Simulation summary

| crystal | space group | system | theory | remark | result | lab value |
|---|---|---|---|---|---|---|
| Al2S3 | Cc | biaxially strained by -4.5% in the (001) plane | PBEsol | - | electron band mass 0.45 m₀ | - |
| In4SeS3 | Pm | - | PBEsol | - | ΔH_f -0.5 eV atom⁻¹ | - |
| NdOCl | Cmme | - | PBEsol | doubtful: the gap is so narrow that the bands may be inverted | electron band mass 5.34 m₀ | - |
| HfTiN | Cmmm | -1% biaxial strain in the (010) plane | PET-OMat-S (machine-learned potential) | - | cell volume per atom 14 A^3/atom | - |
| GeS2Se6Sn3 | P-3m1 | - | PET-OMat-S+D3(BJ) (machine-learned potential) | without LO-TO splitting | highest-frequency Γ mode without LO–TO splitting 327 cm⁻¹ | - |
| rock-salt AgCl | Fm-3m | - | PBE+D4 | - | ΔH_f -0.5 eV atom⁻¹ | formation enthalpy -0.65849 eV/atom (cerargyrite, 298 K) |
| Nb2O5 | I4/mmm | - | MACE-MPA-0 (machine-learned potential) | - | cell volume per atom 19 A^3/atom | Nb2O5 (C2/c): volume 11.91 Å³/atom (diffraction) |
| IrMn6N2Ni | P4/mmm | pressure: 2.5 GPa | r2SCAN | - | cell volume per atom 10 A^3/atom | - |
| Bi2S3 | - | two-dimensional structure, under an in-plane biaxial strain of +1.2% | PBE+D3 | - | ionization potential (IP) 6.4 eV | - |
| MnCo3 | Pmmm | - | LDA | doubtful | net magnetic moment μ 0.3 μB per atom | Co0.75Mn0.25 (alloy, Fm-3m): saturation moment per atom 0.5 μB (magnetisation) |
| GaSb | - | sheet | PBE | doubtful | work function 5.0 eV | - |
| alpha-GaN | - | - | r2SCAN | without LO-TO splitting | highest-frequency Γ mode without LO–TO splitting 697 cm⁻¹ | highest zone-centre phonon 692 cm⁻¹ (300 K, inelastic x-ray scattering) |
| Cd3Pb2Se6Zn | P4/mmm | - | TPSS | - | DOS within ~0.4 eV of E_F 0.176 states/eV per atom | - |
| orthorhombic tridymite (O2Si) | C222_1 | - | PBE+D3(BJ) | - | electron band mass 0.55 m₀ | O2Si (amorphous): electron mass 0.5 m_e (film, tunnelling effective mass, thermally grown thin oxide, Fowler-Nordheim tunnelling) |
| Fe5OsPt2 | Cmmm | - | r2SCAN | - | theoretical bandgap energy 0.0 eV | - |
| HfMo2O8Zr | C222 | - | MACE-MPA-0 (machine-learned potential) | - | cell volume per atom 14 A^3/atom | - |